{"formula": "orthorhombic Cr4Sm3Ge4", "sg": "Immm, orthorhombic", "xc": "DFT (PBE)", "a [Å]": 3.923, "unit-cell parameter b [Å]": 4.209, "cell length c [Å]": 26.89}
{"formula": "orthorhombic Mo3WS6Se2", "sg": "Imm2, orthorhombic", "xc": "r²SCAN+D3(BJ)", "a [Å]": 3.204, "unit-cell parameter b [Å]": 25.08, "cell length c [Å]": 5.543, "density ρ [g/cc]": 6.130, "average distance from each atom to its closest neighbor [Å]": 2.420, "minimum first-shell distance around Se [Å]": 2.518}
{"formula": "monoclinic Al2In2SeS3", "sg": "Cm, monoclinic", "case": "ordered, space group Cm, 60% unlike pairs", "xc": "r2SCAN meta-GGA", "a [Å]": 10.79, "unit-cell parameter b [Å]": 5.842, "cell length c [Å]": 6.660, "density ρ [g/cc]": 3.631, "average distance from each atom to its closest neighbor [Å]": 2.382}
{"formula": "rhombohedral ZrNa2SeO6", "sg": "R-3, rhombohedral", "case": "biaxial ε∥ = +1%, (0001) plane", "xc": "HSE06 hybrid DFT", "a [Å]": 5.425, "cell length c [Å]": 13.09, "density ρ [g/cc]": 4.662, "average distance from each atom to its closest neighbor [Å]": 1.946, "minimum first-shell distance around Zr [Å]": 2.071, "longest Zr–X distance (X = first-shell neighbor) [Å]": 2.071}
{"formula": "rhombohedral Zn3Be2S5", "sg": "R3m, rhombohedral", "xc": "HSE06 hybrid DFT", "a [Å]": 3.677, "cell length c [Å]": 45.36, "density ρ [g/cc]": 3.512, "average distance from each atom to its closest neighbor [Å]": 2.208, "minimum first-shell distance around Be [Å]": 2.083, "longest Be–X distance (X = first-shell neighbor) [Å]": 2.217}
{"formula": "tetragonal Ru3WNb2Ti2", "sg": "P4mm, tetragonal", "case": "ordered, space group P4mm, 33% unlike pairs", "xc": "r2SCAN meta-GGA", "a [Å]": 3.131, "cell length c [Å]": 12.60, "density ρ [g/cc]": 10.34, "average distance from each atom to its closest neighbor [Å]": 2.697}
{"formula": "B-ditantalum pentoxide", "xc": "r2SCAN meta-GGA", "a [Å]": 12.85, "unit-cell parameter b [Å]": 4.873, "cell length c [Å]": 5.542, "density ρ [g/cc]": 8.714, "average distance from each atom to its closest neighbor [Å]": 1.896, "∠(a, c) of the conventional cell [deg]": 103.8, "observed": "a = 12.785, b = 4.854, c = 5.528 Å (X-ray powder diffraction, on the paper's own axes); Ta2O5 (α, tetragonal): density = 8.53 g/cm³ (X-ray)"}
{"formula": "C4HN5", "sg": "P21/c", "case": "at 6 GPa", "xc": "r²SCAN+D3(BJ)", "a [Å]": 5.774, "unit-cell parameter b [Å]": 9.425, "cell length c [Å]": 7.278, "density ρ [g/cc]": 1.997, "average distance from each atom to its closest neighbor [Å]": 1.193, "minimum first-shell distance around C [Å]": 1.151, "observed": "C4HN5 (P21/c): a = 6.016, b = 11.217, c = 7.562 Å (single crystal, 200 K, single-crystal X-ray diffraction, on the paper's own axes)"}
{"formula": "BeMn3Te4", "sg": "P-4m2", "case": "+0.75% uniaxial strain along [110]", "xc": "r2SCAN meta-GGA", "a [Å]": 4.322, "cell length c [Å]": 12.54, "density ρ [g/cc]": 4.848, "average distance from each atom to its closest neighbor [Å]": 2.646, "minimum first-shell distance around Mn [Å]": 2.712, "longest Mn–X distance (X = first-shell neighbor) [Å]": 2.731}
{"formula": "PtAgO2", "sg": "P2/m", "xc": "DFT (PBEsol)", "a [Å]": 6.183, "unit-cell parameter b [Å]": 3.093, "cell length c [Å]": 6.327, "density ρ [g/cc]": 10.41, "average distance from each atom to its closest neighbor [Å]": 2.048, "∠(a, c) of the conventional cell [deg]": 118.0}
{"formula": "LaNiAl", "sg": "C2/m", "xc": "r2SCAN meta-GGA", "a [Å]": 11.40, "unit-cell parameter b [Å]": 4.349, "cell length c [Å]": 5.152, "density ρ [g/cc]": 5.955, "average distance from each atom to its closest neighbor [Å]": 2.529, "∠(a, c) of the conventional cell [deg]": 101.2}
{"formula": "monoclinic Fe9Ge", "sg": "C2/m, monoclinic", "case": "+0.8% strain applied along the [001] axis", "xc": "DFT (PBEsol)", "a [Å]": 11.94, "unit-cell parameter b [Å]": 3.972, "cell length c [Å]": 4.918, "density ρ [g/cc]": 8.513, "average distance from each atom to its closest neighbor [Å]": 2.416, "minimum first-shell distance around Fe [Å]": 2.405, "observed": "unstrained Fe0.9Ge0.1 (α solid solution, Im-3m): density = 7.97 g/cm³ (heat treated at 1000 C)"}
{"formula": "ordered In0.75Ga0.25Te", "case": "nanosheet, uniaxial strain εxx = -0.75%, x ∥ shortest lattice vector", "xc": "r2SCAN meta-GGA", "a [Å]": 4.238, "unit-cell parameter b [Å]": 7.419, "average distance from each atom to its closest neighbor [Å]": 2.734, "separation of the outermost nuclei along the surface normal [Å]": 5.543, "minimum first-shell distance around Ga [Å]": 2.636, "longest Ga–X distance (X = first-shell neighbor) [Å]": 2.715}
{"formula": "HfZrAg", "sg": "P4/mmm", "xc": "r2SCAN meta-GGA", "a [Å]": 3.229, "cell length c [Å]": 11.98, "density ρ [g/cc]": 10.04, "average distance from each atom to its closest neighbor [Å]": 3.011}
{"formula": "hexagonal FeGaCu2O4", "sg": "P-6m2, hexagonal", "xc": "HSE06 hybrid DFT", "a [Å]": 3.008, "cell length c [Å]": 22.89, "density ρ [g/cc]": 5.866, "average distance from each atom to its closest neighbor [Å]": 1.886, "minimum first-shell distance around Fe [Å]": 2.022, "longest Fe–X distance (X = first-shell neighbor) [Å]": 2.022}
{"formula": "monoclinic WSnS2Se2", "sg": "Pm, monoclinic", "case": "at 4 gigapascals", "xc": "r²SCAN+rVV10", "a [Å]": 5.479, "unit-cell parameter b [Å]": 3.473, "cell length c [Å]": 6.609, "density ρ [g/cc]": 6.934, "average distance from each atom to its closest neighbor [Å]": 2.463, "mean distance between the tungsten site and the 6 closest atoms [Å]": 2.468}